Within CAM-B3LYP, Sr4As2ClBr (space group P-1) (P2/m order) is found to have a calculated band gap of 4.58 eV.
Within LAK, MgScNO (space group Pbcm) (at 4.5 GPa) is found to have a calculated band gap of 2.13 eV.
VNi (space group P4/mmm) (-0.5% uniaxial strain along [001]) was studied in PBEsol+DMFT, where its calculated band gap equals 0.00 eV.
VMo3Se6Te2 (space group P3m1, trigonal) was studied in PBEsol+DMFT, where its calculated band gap equals 0.00 eV.
Within DD-PBE0, C6Cl6 (space group P21/c) (+0.5% biaxial strain in the (100) plane) is found to have a calculated band gap of 6.12 eV.
ScSCl (space group Pmmn, orthorhombic) was studied in r²SCAN+D3(BJ), where its calculated band gap equals 2.39 eV.
carbon diselenide (CSe2) (space group P4_2/mnm, tetragonal) (under 1 GPa) was studied in DD-RSH-CAM, where its calculated band gap equals 3.55 eV.
Within mBJ, Mg3Zn2CdS3Se3 (space group Cm, monoclinic) is found to have a calculated band gap of 3.11 eV.
V11Co (space group Immm, orthorhombic) was studied in LDA, where its calculated band gap equals 0.00 eV.
Within GW (G0W0 from PBE), CsSrH3 (space group Pm-3m, cubic) ([001] axis strained uniaxially by +1%) is found to have a calculated band gap of 4.88 eV.
PbIn2SnO6 (space group R-3, rhombohedral) (under 3 GPa) was studied in HSE06, where its calculated band gap equals 3.05 eV.
Within r²SCAN+D3(BJ), SnSSe (space group Ima2, orthorhombic) (Ima2 ordering, 71% unlike pairs) is found to have a calculated band gap of 2.06 eV. Measurements on SnSSe (alloy, P-3m1) find a band gap of 1.59 eV (nanostructure, diffuse reflectance).
Within r²SCAN, V2Ir5Mn (space group Amm2) (on the lattice of Ta2Ir5Mn) (remark: doubtful) is found to have a calculated band gap of 0.00 eV.
Within rVV10, C10H12N2O4 (space group P-1, triclinic) is found to have a calculated band gap of 4.04 eV.
Within PBEsol, Ti4MoSe8 (space group C2/m, monoclinic) is found to have a calculated band gap of 0.00 eV.
Within HISS+SOC, Sn6SSeTe4 (space group Cm) (on the lattice of Pb6SSeTe4) is found to have a calculated band gap of 0.47 eV.